Task: estimate the PET-OMat-S (machine-learned potential) result for a two-dimensional (2D) nanosheet of ordered Sn<sub>0.75</sub>Ge<sub>0.25</sub>Te<sub>0.25</sub>S<sub>0.75</sub>Se.
Answer: ΔH<sub>f</sub> -0.3 eV per atom

Q: What does PET-OMat-S (machine-learned potential) give for Sc4Au4SnGe3 [P-43m]?
A: The ΔH<sub>f</sub> is -0.7 eV per atom.

Q: What does SevenNet-0 (machine-learned potential) give for epsilon-Ti2N [P42/mnm]?
A: The ΔH<sub>f</sub> is -1.4 eV per atom.
Measurements on it find a formation enthalpy of -397.4 kJ/mol (handbook value quoted as experimental).

Q: What does r2SCAN give for ordered Ta<sub>0.75</sub>Nb<sub>0.25</sub>C [Pm-3m]?
A: The ΔH<sub>f</sub> is -0.7 eV per atom.

Task: estimate the r²SCAN+D3(BJ)-ATM result for Nb2Si3C5 [Imm2] (remark: doubtful: it includes the strain energy of another functional's geometry).
Answer: ΔH<sub>f</sub> 0.1 eV per atom

Q: What does PET-OMat-S (machine-learned potential) give for CuVSSe [Pmm2]?
A: The ΔH<sub>f</sub> is -0.5 eV per atom.

Q: What does LDA give for Mn<sub>2</sub>PtNi<sub>9</sub> [Cmmm] (remark: doubtful: it includes the strain energy of another functional's geometry)?
A: The ΔH<sub>f</sub> is 0.0 eV per atom.

Q: What does PBE+D3 give for Al3GaAs4 [P-43m]?
A: The ΔH<sub>f</sub> is -0.4 eV per atom.